Calculated properties

Formula; Space group; System; Theory; Remark; Result; experimental value
SrBi2S4; R-3m; -; GAM; doubtful: it includes the strain energy of another functional's geometry; enthalpy of formation -0.68 eV/atom; -
FeGa; Pm-3m; on the lattice of FeAl; r2SCAN; -; "average nearest-neighbour interatomic distance 2.469 Å; average of the 8 shortest interatomic distances from the Ga site 2.469 Å"; -
ordered Ge0.5Si2.5C; Pmm2, No. 25; -; PBEsol; -; mean atomic volume 14.7 Å^3/atom; -
Cd5S3Te2; I-4m2; -2.25% uniaxial strain along [001]; PET-OMAD-S+D3(BJ) (machine-learned potential); -; "energy relative to the unstrained structure 0.736 meV per atom; uniaxial stress (+ tensile, − compressive) -0.362 GPa"; -
Li3InAg2At6; P31m, No. 157; -; PET-MAD-S 1.6 (machine-learned potential); -; enthalpy of formation -0.77 eV/atom; -
SrSn3S4; R-3m, No. 166; -; PBEsol; -; frequency of the lowest Γ-point optical mode (negative values denote imaginary frequencies) 34.07 cm^-1; -
ordered Ga0.4Al0.6P0.6Sb0.4; R3m, No. 160; -; HSE06; -; theoretical E_g 0.50 eV; -
Tl2ZnF4; I4/mmm, No. 139; -; HSE06; -; enthalpy of formation -2.10 eV/atom; -
MgAgAs-type LuNiSb; -; -; PBEsol; -; "κ_l,avg (300 K) 12.42 W m⁻¹ K⁻¹; direction-averaged lattice contribution to the thermal conductivity at 300 K with every element isotopically pure 12.63 W m⁻¹ K⁻¹"; thermal conductivity 5.9 W/(m K) (polycrystal, 300 K, less the electrons' part, laser flash)
Li2HgSiSe2Te2; Fmm2, No. 42; shear strain of +2.4% between the [010] and [100] directions; DSH+SOC; -; theoretical E_g 1.62 eV; -
CaMg2Au2; I4/mmm; -; PBEsol; -; "resistivity–mean free path product in the basal plane 12.32 10⁻¹⁶ Ω m²; c-axis resistivity scaling figure of merit (ρ_0λ) 11.35 10⁻¹⁶ Ω m²; Poisson's ratio (Hill) 0.361; longitudinal sound speed in the polycrystalline material 3.451 km s⁻¹; transverse elastic wave velocity in the polycrystal 1.608 km s⁻¹; θ_D from elastic constants 192.7 K"; -
ordered CdSiP1.5As0.5; C2, No. 5; -; evGW0@r2SCAN; -; theoretical minimum direct energy gap 1.871 eV; -